Computed values

We ran PBEsol on HSE06 bands + spin-orbit coupling on SnPtS4 (P-3m1) (at 1 GPa) (remark: doubtful) and found that its hole mobility at 300 K averaged over x, y and z is 21.11 cm² V⁻¹ s⁻¹, its μh (⊥ c, 300 K) is 15.71 cm² V⁻¹ s⁻¹ and its μh,c (300 K) is 31.89 cm² V⁻¹ s⁻¹.
When chalcopyrite zinc silicon phosphide (I4̄2d, #122) ((001) plane strained biaxially by +1%) is calculated with PBEsol on HSE06 bands + spin-orbit coupling (remark: doubtful), the hole mobility at 300 K averaged over x, y and z is 509.9 cm² V⁻¹ s⁻¹, the average hole drift mobility in the plane of strain at 300 K is 441.6 cm² V⁻¹ s⁻¹ and the μh,⊥ (⊥ to strained plane, T = 300 K) is 646.4 cm² V⁻¹ s⁻¹. In the lab, unstrained ZnSiP2 (I-42d) shows a hole mobility of 25 cm²/(V s) (295 K).
When SnGe₂Si₅ (P4̄2m, #111) (-1% uniaxial deformation along [001]) is calculated with PBEsol on HSE06 bands + spin-orbit coupling, the hole mobility at 300 K averaged over x, y and z is 6126 cm² V⁻¹ s⁻¹, the hole mobility along the stress direction at 300 K is 7912 cm² V⁻¹ s⁻¹ and the mean transverse hole mobility μh (⊥ loading axis, T = 300 K) is 5233 cm² V⁻¹ s⁻¹.
We ran PBEsol on HSE06 bands + spin-orbit coupling on Al₂PAs (R3m, #160) ((0001) plane strained biaxially by +0.75%) (remark: doubtful) and found that its hole mobility at 300 K averaged over x, y and z is 183.0 cm² V⁻¹ s⁻¹, its average hole drift mobility in the plane of strain at 300 K is 235.4 cm² V⁻¹ s⁻¹ and its μh,⊥ (⊥ to strained plane, T = 300 K) is 78.24 cm² V⁻¹ s⁻¹.
When GaAlP2 (I-42d) is calculated with PBEsol on HSE06 bands + spin-orbit coupling (remark: doubtful), the hole mobility at 300 K averaged over x, y and z is 151.1 cm² V⁻¹ s⁻¹, the μh (⊥ c, 300 K) is 150.8 cm² V⁻¹ s⁻¹ and the μh,c (300 K) is 151.8 cm² V⁻¹ s⁻¹.
We ran PBEsol on HSE06 bands + spin-orbit coupling on Ge₂Si (I4₁/amd, #141) ((110) plane strained biaxially by +1%) and found that its hole mobility at 300 K averaged over x, y and z is 7298 cm² V⁻¹ s⁻¹ and its average hole drift mobility in the plane of strain at 300 K is 5954 cm² V⁻¹ s⁻¹.
When ZrAuGa (F4̄3m, #216) (+0.75% uniaxial deformation along [001]) is calculated with PBEsol on HSE06 bands + spin-orbit coupling (remark: doubtful), the hole mobility at 300 K averaged over x, y and z is 77.45 cm² V⁻¹ s⁻¹, the hole mobility along the stress direction at 300 K is 73.01 cm² V⁻¹ s⁻¹ and the mean transverse hole mobility μh (⊥ loading axis, T = 300 K) is 79.67 cm² V⁻¹ s⁻¹.
When TeSe₂ (C2, #5) ((010) plane strained biaxially by -0.75%) is calculated with PBEsol on HSE06 bands + spin-orbit coupling, the hole mobility at 300 K averaged over x, y and z is 129.3 cm² V⁻¹ s⁻¹, the average hole drift mobility in the plane of strain at 300 K is 169.5 cm² V⁻¹ s⁻¹ and the μh,⊥ (⊥ to strained plane, T = 300 K) is 49.05 cm² V⁻¹ s⁻¹.